First-principles data

1. MgZn₅O₆ in Cm: r2SCAN mean electron mass 0.22 m_e
2. CsBe2BO3F2 in R32: HSE06 computed smallest direct gap 7.669 eV; vs experimental value: optical gap = 8.23 eV (UV absorption edge)
3. CrWN₂ in Pmm2, +3% shear strain between [010] and [001]: PBEsol (remark: doubtful) density of states within about 0.2 eV of the Fermi level 0.613 states/eV per atom, mean Fermi velocity 3.410 10⁵ m/s, energy relative to the unstrained cell 6.223 meV/atom, shear stress 7.334 GPa
4. Ni₄Si₃Ge in Pm, -2.25% biaxial strain in the (010) plane: PET-OMat-S (machine-learned potential) volume 12.4 Å³/atom
5. monoclinic Se in P2₁/c: r2SCAN+D3(BJ) shortest distance from Se to another atom 2.335 Å
6. Nb₃Al₃C₅ in P6₃/mmc: PET-MAD-S 1.6 (machine-learned potential) (remark: without LO-TO splitting) top optical phonon 871 cm-1
7. ThCr2Si2-type BaRh₂As₂ in I4/mmm, +2% uniaxial strain along [100]: PW91 density of states within about 0.2 eV of the Fermi level 0.811 states/eV per atom, energy relative to the unstrained cell 2.824 meV/atom, uniaxial stress, positive in tension 1.837 GPa
8. SrZnSi₃ in I4mm: PET-MAD-S 1.6 (machine-learned potential) energy of formation -0.18 eV/atom